{"formula": "tetragonal Cs₂Tl₂PdSn₂Te₉", "sg": "P4₂/mcm, No. 132", "xc": "r²SCAN+rVV10", "formation energy [eV per atom]": -0.5}
{"formula": "monoclinic NaGe₂Br₅", "sg": "C2, No. 5", "xc": "r²SCAN+rVV10", "formation energy [eV per atom]": -0.8}
{"formula": "β-CdP₂", "xc": "r²SCAN", "formation energy [eV per atom]": -0.2}
{"formula": "orthorhombic YScTe₆", "sg": "Pmmn, No. 59", "xc": "r²SCAN+rVV10", "formation energy [eV per atom]": -1.0}
{"formula": "Ba2AlTaO6", "sg": "Fm-3m", "xc": "r²SCAN", "formation energy [eV per atom]": -3.3}
{"formula": "YB2C2", "sg": "P4/mbm", "xc": "r²SCAN", "formation energy [eV per atom]": -0.5}
{"formula": "MgAl2SiP4", "sg": "Pmn21", "xc": "HSE06", "formation energy [eV per atom]": -0.6}
{"formula": "cubic BSb", "xc": "HSE06", "formation energy [eV per atom]": 0.3}
{"formula": "YbFe3NiSb12", "sg": "R-3", "xc": "r²SCAN", "formation energy [eV per atom]": 0.1}
{"formula": "In3AsP2", "sg": "Imm2", "xc": "r²SCAN", "formation energy [eV per atom]": -0.4}
{"formula": "orthorhombic NaMgH₃", "sg": "Pnma, No. 62", "xc": "r²SCAN", "formation energy [eV per atom]": -0.3, "expt.": "formation enthalpy = -0.301 eV per atom (from hydrogen's equilibrium pressures)"}
{"formula": "tetragonal LaAg₆In₆", "sg": "P4/nbm, No. 125", "xc": "r²SCAN", "formation energy [eV per atom]": -0.1}